Simulation summary

When Cs5CuI4 (space group P4/m) is calculated with r2SCAN+rVV10, the εs is 7.0.

We ran r2SCAN+rVV10 on CsSn2Br5 (space group Ima2) and found that its εs is 30.5.

We ran DFT (r2SCAN) on IrBe3 (space group Fm-3m) and found that its E_f is -0.37 eV atom⁻¹.

We ran r2SCAN+rVV10 on RbTlBr2 (space group Fm-3m) and found that its magnetization M is 0.00 Bohr magnetons per atom.

We ran r2SCAN+rVV10 on Ba2ZnTeO6 (space group Fm-3m) and found that its mean atomic volume is 13.4 Å³ per atom.

We ran DFT (r2SCAN) on KSc2F7 (space group Cmmm) and found that its crystal density is 3.12 g cm⁻³, its E_hull (compound itself excluded from the hull) is -23 meV atom⁻¹ and its cohesive energy is 5.57 eV atom⁻¹.

When Zr2Ge2SbTe (space group P4/nmm) is calculated with DFT (r2SCAN), the mean atomic volume is 22.3 Å³ per atom.

We ran DFT (r2SCAN) on ThIrP (space group P3m1) and found that its crystal density is 12.64 g cm⁻³, its cohesive energy is 6.86 eV atom⁻¹ and its D(EF) is 0.423 per eV per atom.

When arsenic trifluoride (space group P2_12_12_1) is calculated with r2SCAN+rVV10, the E_hull (compound itself excluded from the hull) is 7 meV atom⁻¹.

When Sc2Re3Al (space group P6_3/mmc) is calculated with PBEsol, at 300 K with vibrations, the finite-temperature volume V at room temperature (DFT-PBEsol, vibrations included) is 16.86 Å³ per atom.

We ran r2SCAN+rVV10 on Sr3Zn3Sb4 (space group I-43d) and found that its E_f is -0.76 eV atom⁻¹.

We ran r2SCAN, for the best-conducting or the mean polarisation on SrMg3Pd (space group P4/mbm) and found that its Epl of the lowest plasmon mode (best-conducting or average polarization) is 8.76 eV.

We ran DFT (r2SCAN) on Pd3InH (space group Pm-3m) and found that its line resistivity at 8 nm linewidth and 300 K (square cross-section, r2SCAN) is 61.9 uOhm cm.

When Ag2CdGeO4 (space group Pmn2_1) is calculated with r2SCAN+rVV10, the theoretical band gap is 0.34 eV.

When AlTi2N3 (space group I4/mmm) is calculated with DFT-PBEsol, the resistivity ρ at 300 K is 17.2 uOhm cm.

When Cs2PdF6 (Fm-3m) is measured, the volume is 20.25 Å³/atom (diffraction). When Cs2PdF6 (space group Fm-3m) is calculated with DFT (r2SCAN), the mean atomic volume is 20.3 Å³ per atom.

When AgSiAs (space group R3m) is calculated with DFT (r2SCAN), the theoretical Kane parameter Ep for the transition across the lowest direct bandgap is 3.38 eV and the theoretical energy of the absorption threshold above the fundamental gap is 0.51 eV.

We ran DFT (r2SCAN) on Lu2O2Te (space group P-3m1) and found that its E_f is -3.06 eV atom⁻¹.

When rhombohedral cesium germanium bromide (space group R3m) is calculated with r2SCAN+rVV10, the crystal density is 4.26 g cm⁻³, the E_hull (compound itself excluded from the hull) is -28 meV atom⁻¹ and the cohesive energy is 3.10 eV atom⁻¹.

When Ag2Cd5In4Se12 (space group I-4) is calculated with r2SCAN+rVV10, the effective mass of electrons is 0.11 m₀.

We ran DFT (r2SCAN) on CsLuSn2O6 (space group P6_3/mcm) and found that its crystal density is 5.39 g cm⁻³, its E_hull (compound itself excluded from the hull) is 74 meV atom⁻¹ and its cohesive energy is 5.13 eV atom⁻¹.

When cubic cesium lithium molybdate is calculated with r2SCAN+rVV10, the mean atomic volume is 20.9 Å³ per atom.

When Sc2PbC MAX phase is calculated with DFT (r2SCAN), the magnetization M is 0.00 Bohr magnetons per atom.

When BaCrH4 (space group P4/mmm) is calculated with DFT (r2SCAN), the crystal density is 4.42 g cm⁻³, the E_hull (compound itself excluded from the hull) is 116 meV atom⁻¹, the cohesive energy is 2.78 eV atom⁻¹ and the D(EF) is 0.23 per eV per atom.

We ran DFT-PBEsol on Ba3Ge2C6H3 (space group R3m) and found that its phonon-limited electrical resistivity at room temperature in the lowest-resistivity direction is 14.08 uOhm cm, its resistivity anisotropy ρ_max/ρ_min is 26.42, its Ziman resistivity ρe-ph at T = 77 K is 2.94 uOhm cm, its temperature coefficient of resistivity (TCR) due to electron-phonon scattering at room temperature is 0.564 % per K, its Drude relaxation time at room temperature is 34.3 fs and its plasma frequency (PBEsol) is 2.62 eV.

Experiment gives HfN (Fm-3m) a volume of 11.53 Å³/atom (diffraction). When rock-salt hafnium nitride is calculated with DFT (r2SCAN), the mean atomic volume is 11.5 Å³ per atom.

We ran DFT (r2SCAN) on aluminum vanadate (space group Imma) and found that its theoretical lowest direct bandgap is 1.57 eV.

We ran a learned potential, quasi-harmonic to first order, on a structure that the potential relaxed and DFT didn't on MgPd6BBi (space group F-43m) and found that its αc (300 K, MLIP) is 12.1 ppm/°C.

As measured, Na2SO4 (orthorhombic) has a refractive index of 1.477 (at 589 nm, single listed value). As measured, Na2SO4 (thenardite, Fddd) has a size of the birefringence of 0.013. When Na2SO4 (space group C2) is calculated with HSE06, of the electrons alone, at long wavelengths, the n is 1.427 and the n_max − n_min is 0.013.

When In3AsTe3 (space group Pm) is calculated with hybrid DFT (HSE06), the E_f is -0.40 eV atom⁻¹.

When Ba4Pd3Si2P3 (space group R3) is calculated with DFT (r2SCAN), the E_f is -0.93 eV atom⁻¹.

When AgSnSeI (space group P3m1) is calculated with DFT (r2SCAN), the E_f is -0.33 eV atom⁻¹.